Simulation summary

When orthorhombic InS is calculated with PBE0@PBE, the computed Eg is 2.1 eV. As measured, it has a band gap of 2.11 eV (orthorhombic, single crystal, 10 K, optical absorption). When the Ti-Ta-Ru compound TiTaRu₂ (P4/mmm) ((110) in-plane biaxial strain of +1%) is calculated with AM05, the computed Eg is 0.0 eV. When half-Heusler ZrCoBi is calculated with LDA, the computed Eg is 1.0 eV. When CrNiSe2 (P-3m1) (at 7.5 GPa) is calculated with AM05, the computed Eg is 0.0 eV. We ran LDA+SOC on Pt2Si (I4/mmm) and found that its computed Eg is 0.0 eV. When Cd₂ZnSeTe₂ (P3m1) ((0001) in-plane biaxial strain of +0.75%) is calculated with GGA-PBE, the computed Eg is 0.4 eV. We ran r²SCAN+rVV10 on CdGe₂I₆ (P3̄m1) and found that its computed Eg is 2.1 eV. We ran GGA-PBE on the tantalum lead silicide Ta₂PbSi (Pmn2₁) and found that its computed Eg is 0.0 eV. We ran rev-vdW-DF2 on ordered Sn₀.₅Ge₀.₅Se₀.₇₅Te₀.₂₅ (Pm) (+1.6% axial strain in the [010] direction) and found that its computed Eg is 0.4 eV. We ran PW91 on wurtzite GaP and found that its computed Eg is 1.4 eV. Experiment gives GaP (P63mc) a band gap of 2.19 eV (nanostructure, film, 10 K, photoluminescence excitation). We ran GGA-PBEsol on the cobalt zinc oxide Co₃Zn₂O₈ (P6₃mc) ((0001) in-plane biaxial strain of -1%) (remark: doubtful: the gap is so narrow that the bands may be crossed or inverted) and found that its computed Eg is 0.1 eV. When Cd3PBi (Cmme) is calculated with r²SCAN, the computed Eg is 0.0 eV. When Mo4SSe7 (P3m1) is calculated with PBE+D3(BJ), the computed Eg is 0.6 eV. When the barium zirconium tin oxide Ba₂ZrSnO₆ (P4/mmm) is calculated with GGA-PBEsol, the computed Eg is 3.3 eV. When BaZr0.5Sn0.5O3 (alloy, Pm-3m) is measured, the band gap is 4.2 eV (UV-vis diffuse reflectance at room temperature). We ran r²SCAN on the ruthenium cobalt iridium silicide Ru₂CoIrSi₈ (R3̄m) and found that its computed Eg is 0.0 eV. We ran MS2 on tetragonal BaTiO3 (P4mm) (at 5 GPa) and found that its computed Eg is 2.1 eV. In the lab, BaTiO3 (P4mm) at ambient pressure shows a band gap of 3.1 eV (powder, diffuse reflectance). When Mg₄Hg₂SeSTe₄ (C2) is calculated with HSE, the computed Eg is 1.7 eV. When a sheet of Sb3GaSe4Te2 (+3% biaxial strain in its plane) is calculated with PBE0@PBE, the computed Eg is 1.4 eV. When ordered Sn₀.₅Ge₁.₅Pb (I4̄m2) (+3% axial strain in the [100] direction) is calculated with GGA-PBEsol, the computed Eg is 0.0 eV. We ran GGA-PBEsol on the Mo-Al compound MoAl₄ (Immm) and found that its computed Eg is 0.0 eV. When the copper indium oxide CuInO₂ (R3m) (external pressure of 1.5 GPa) is calculated with GGA-PBEsol, the computed Eg is 0.0 eV. When a nanosheet of GeSc₂Se₄ (in-plane εxx = εyy = +0.75%) is calculated with HSE, the computed Eg is 0.5 eV. When the indium gallium oxide InGaO₃ (Cm) (-1.2% axial strain in the [010] direction) is calculated with GGA-PBE, the computed Eg is 1.2 eV. Measurements on unstrained InGaO3 (β-Ga2O3 type, C2/m) find a band gap of 3.3 eV (approximate). When the lead titanium tin oxide Pb₃Ti₂SnO₉ (Pm) ((001) in-plane biaxial strain of -2%) is calculated with GGA-PBEsol, the computed Eg is 2.2 eV. When cubic perovskite LaAlO₃ (external pressure of 12 GPa) is calculated with GW (G₀W₀@PBE), the computed Eg is 4.9 eV. When LaAlO3 (perovskite) at ambient pressure is measured, the band gap is 5.6 eV (d-state bandgap). We ran GW (G₀W₀@PBEsol) on the lithium oxide Li₂O (Fm3̄m) (external pressure of 6 GPa) and found that its computed Eg is 7.5 eV. Experiment gives Li2O (Fm-3m) at ambient pressure an optical gap of 6.6 eV (optical absorption). When wurtzite CuI (+3% axial strain in the [0001] direction) is calculated with AM05, the computed Eg is 1.2 eV. Experiment gives unstrained CuI (cubic (Td)) a band gap of 3.12 eV (single crystal, direct). When the lithium gallium telluride LiGaTe₂ (R3m) is calculated with revPBE+D3(BJ), the computed Eg is 0.0 eV. As measured, LiGaTe2 (I-42d) has a band gap of 2.41 eV. When rutile HfO2 (P42/mnm) is calculated with LDA, the computed Eg is 3.8 eV. Experiment gives HfO2 (monoclinic, P21/c) a band gap of 5.7 eV. We ran optB86b-vdW on Hf5NbCN5 (P3m1) (at 8 GPa) and found that its computed Eg is 0.0 eV. We ran HSE06@PBE on ordered In₀.₁₂₅Ga₀.₁₂₅Al₀.₇₅N (Pm) (+1.2% axial strain in the [010] direction) and found that its computed Eg is 3.8 eV. We ran GW (G₀W₀@LDA) on zinc-blende ZnSe and found that its computed Eg is 1.8 eV. In the lab, it shows a band gap of 2.7 eV (zincblende, 298 K).